Computed values

1. cadmium iodide (No. 160), two-dimensional crystal, 1L: HSE06+D3(BJ) electron affinity χ 3.53 eV
2. antifluorite rubidium selenide: DFT-PBE volume 44.5 Å³/atom; vs experiment: volume = 42.97 Å³/atom (diffraction)
3. CdHgZnTe3 (Imm2), (100) surface, 9.0 Å film: HSE06@PBE calculated E_g^dir 1.768 eV
4. Ti2WMoAl12 (No. 139), neutral V_Ti center, supercell size: 32 atoms, reference: pure elements: MACE-MPA-0 (machine-learned potential) ΔE_f 2.69 eV
5. ScAlN2 (Pmmm), neutral Sc vacancy, under +1.6% of biaxial strain in the (100) plane ({110} on the underlying cubic axes), 64-atom cell: DFT-PBEsol mean outward NN displacement Δr around the defect 0.051 Å, displacement d_max of the most displaced host atom 0.465 Å
6. PdPt3Ge4 (No. 6): SevenNet-l3i5 (machine-learned potential) formation energy -0.49 eV atom⁻¹
7. hcp Ag (P63/mmc), neutral Ag interstitial, 36-atom cell, from the pure elements: DFT-PBEsol ΔE_f 3.75 eV
8. V2ZnAl (No. 123), (110) face, film 7.3 angstroms in thickness: CHGNet 0.3.0 (machine-learned potential) surface energy σ 1.19 J m-2
9. C1b NiMnSb: DFT (LDA) density of states N(E) averaged over approximately E_F ± 0.4 eV 0.295 states/eV per atom, spin polarization P close to the Fermi level 72.35 %, maximum site-projected spin moment 3.900 μB; vs experiment: ordered moment = 3.79 μB (for Mn, 15 K, polarized neutron scattering)
10. MgPb (No. 166), (11-20) face, film 5.3 angstroms in thickness: PET-OMat-S (machine-learned potential) surface energy σ 0.37 J m-2
11. CdSnSb2 (No. 156): DFT-PBEsol Debye temperature from elastic constants 142.7 K
12. NbWS4 (No. 187), neutral V_Nb center, supercell size: 24 atoms, reference: pure elements: DFT-PBE (remark: doubtful: it includes the strain energy of another functional's geometry) ΔE_f 5.36 eV
13. SnGeO4 (I-4m2): DFT-PBE (remark: doubtful) average high-frequency dielectric constant 4.339, n_∞ (orientational average) 2.083
14. nickel trialuminide (No. 166), (11-20) face, film 5.7 angstroms in thickness: DFT-PBE average nearest-neighbor distance 2.479 Å, slab thickness between the outermost nuclei 4.354 Å, shortest interatomic distance 2.339 Å
15. β-InSe (P63/mmc), sheet, 1 layer: r2SCAN+rVV10 cleavage energy E_cl 0.24 J m-2
16. Hf2GeSiO8 (I-4m2), N substituting for O (next to 1 Si), 12.5% N: DFT-PBE net spin magnetisation per cell 1 μB, maximum site-projected spin moment 0.514 μB